Simulation summary

In2Al2PSb3 (R3m), on the lattice of In2Ga2PSb3; MACE-MPA-0 (machine-learned potential); lowest q = 0 optical phonon frequency ν_opt (minus sign if imaginary) 32.07 cm^-1
HfZrO4 (Pmn21), +3% uniaxial strain along [100], other dimensions held; PBEsol; lowest q = 0 optical phonon frequency ν_opt (minus sign if imaginary) 78.32 cm^-1; average high-frequency dielectric constant 6.033; direction-averaged n(0) 2.456
Ba2LaTaO6 (C2/m), -2% biaxial strain in the (001) plane; PBEsol; lowest q = 0 optical phonon frequency ν_opt (minus sign if imaginary) 85.45 cm^-1; average high-frequency dielectric constant 4.765; direction-averaged n(0) 2.183
Li4AgCl5 (R3m, #160); r²SCAN; lowest q = 0 optical phonon frequency ν_opt (minus sign if imaginary) 19.13 cm^-1; average high-frequency dielectric constant 2.615; direction-averaged n(0) 1.617; Δn (ne − no) 0.001
Sb4O7 (P-1), on the lattice of Bi4O7; r²SCAN; lowest q = 0 optical phonon frequency ν_opt (minus sign if imaginary) -37.31 cm^-1; average high-frequency dielectric constant 4.824; direction-averaged n(0) 2.196
Sr2AgCuAs2 (P-6m2, #187); PBEsol; lowest q = 0 optical phonon frequency ν_opt (minus sign if imaginary) 63.16 cm^-1
ordered Mg0.25Cd0.25Zn0.5Se0.5S0.5 (C2, #5), (001)-plane biaxial strain: -0.75%; HSE06; lowest q = 0 optical phonon frequency ν_opt (minus sign if imaginary) 68.52 cm^-1
NiAs-type baria; r²SCAN; lowest q = 0 optical phonon frequency ν_opt (minus sign if imaginary) 79.47 cm^-1; mean phonon thermal conductivity κph at a temperature of 300 K 4.704 W m-1 K-1; phonon thermal conductivity perpendicular to the c-axis at 300 K 4.425 W m-1 K-1; c-axis lattice thermal conductivity at 300 K 5.260 W m-1 K-1; lattice thermal conductivity (κxx + κyy + κzz)/3 at 300 K with one isotope per element 4.716 W m-1 K-1 [expt.: BaO (Fm-3m): thermal conductivity = 2.3 W/(m K) (300 K), thermal conductivity = 3 W/(m K) (300 K, experimental value quoted from Landolt-Börnstein), thermal conductivity = 3 W/(m K) (ceramic, 298 K)]
Ga3B4P7 (I-4m2, #119), under 3 GPa; PBEsol; lowest q = 0 optical phonon frequency ν_opt (minus sign if imaginary) 80.00 cm^-1
Co2PdSn4 (R-3m, #166); MACE-MPA-0 (machine-learned potential); lowest q = 0 optical phonon frequency ν_opt (minus sign if imaginary) 80.34 cm^-1
Zr2InMg (P4/mmm, #123); SG4; lowest q = 0 optical phonon frequency ν_opt (minus sign if imaginary) 110.7 cm^-1
RbNa2TaSe4 (I-42m, #121), under 8 GPa; PBEsol; lowest q = 0 optical phonon frequency ν_opt (minus sign if imaginary) -47.29 cm^-1; average high-frequency dielectric constant 5.821; direction-averaged n(0) 2.413; Δn (ne − no) -0.066
Pd2CuSn (I4/mmm, #139), (010)-plane biaxial strain: -3%; PBEsol; lowest q = 0 optical phonon frequency ν_opt (minus sign if imaginary) 103.2 cm^-1
ordered MgS0.25Se0.5Te0.25 (P-4m2, #115); r²SCAN; lowest q = 0 optical phonon frequency ν_opt (minus sign if imaginary) 54.35 cm^-1; average high-frequency dielectric constant 4.376; direction-averaged n(0) 2.092; Δn (ne − no) 0.001
hexagonal Mn3Ge (P6_3/mmc, #194), -2.25% axial strain in the [0001] direction; r²SCAN; lowest q = 0 optical phonon frequency ν_opt (minus sign if imaginary) 109.8 cm^-1
D022 VPt3 (I4/mmm), +2% biaxial strain in the (100) plane; r²SCAN; lowest q = 0 optical phonon frequency ν_opt (minus sign if imaginary) 99.27 cm^-1